1. Y3BiO4Se2 (Amm2), under biaxial strain of -1% in the (010) plane: r²SCAN mean atomic volume 17.6 Å3/atom
2. TaPbSe2 (P-6m2), at 1 gigapascals: PBEsol mean atomic volume 23.4 Å3/atom [expt.: TaPbSe2 (P-6m2) at ambient pressure: volume 23.96 Å³/atom (diffraction)]
3. SbGaN2 (P3m1): PBE mean atomic volume 17.0 Å3/atom
4. Sn2GeSiO8 (Pm), under biaxial strain of -1.5% in the (001) plane: PBEsol mean atomic volume 10.2 Å3/atom
5. ZnSnSeTe (R3m): PET-OMat-S (machine-learned potential) mean atomic volume 31.9 Å3/atom
6. BaSrAl7Ge (P4mm): PBE mean atomic volume 23.0 Å3/atom
7. ZrTiN2 (P4/mmm), +0.5% biaxial strain in the (110) plane: PBEsol mean atomic volume 10.8 Å3/atom
8. Al4PAs3 (Pmm2), under biaxial strain of +1.5% in the (001) plane: RPBE mean atomic volume 23.7 Å3/atom
9. Sr2MoVO6 (Fmm2): PBE+U mean atomic volume 12.8 Å3/atom
10. Si2CO6 (C2), uniaxial strain ε = +2% along [010]: SevenNet-l3i5 (machine-learned potential) mean atomic volume 10.9 Å3/atom
11. PbSi2 (P3m1): PBEsol mean atomic volume 26.0 Å3/atom
12. Ga5NP2As2 (R3m): GFN1-xTB (tight binding) mean atomic volume 21.2 Å3/atom
13. LaYNi2O6 (P4/mmm): PBE mean atomic volume 10.9 Å3/atom
14. rock salt NaF (Fm-3m): PW91 mean atomic volume 12.9 Å3/atom [expt.: volume 12.49 Å³/atom (341 K, diffraction)]
15. Ga5AlN4P2 (Cm): PET-OMat-S (machine-learned potential) mean atomic volume 14.2 Å3/atom
16. CuNbO3 (R-3c), at 6 gigapascals: PET-OMat-S (machine-learned potential) mean atomic volume 11.1 Å3/atom [expt.: CuNbO3 (C2/m) at ambient pressure: volume 13.54 Å³/atom (diffraction)]
17. CaSiO3 (R-3c): PBE mean atomic volume 9.4 Å3/atom [expt.: CaSiO3 (P-1): volume 12.18 Å³/atom (diffraction)]
18. LiRuCd2 (Fm-3m): LDA mean atomic volume 15.6 Å3/atom
19. KGaBr3 (R3c): PBE mean atomic volume 31.8 Å3/atom
20. W7Mo (C2/m): r²SCAN mean atomic volume 15.9 Å3/atom
21. ZnCdBi4Se8 (C2): PBEsol mean atomic volume 27.8 Å3/atom
22. Al3AgSn (Cm): PBE mean atomic volume 19.6 Å3/atom
23. perovskite CaPdH3: r²SCAN mean atomic volume 10.2 Å3/atom
24. TaNi2 (I4/mmm), at 3 GPa: PBEsol mean atomic volume 12.6 Å3/atom [expt.: TaNi2 (I4/mmm) at ambient pressure: volume 13.11 Å³/atom (diffraction)]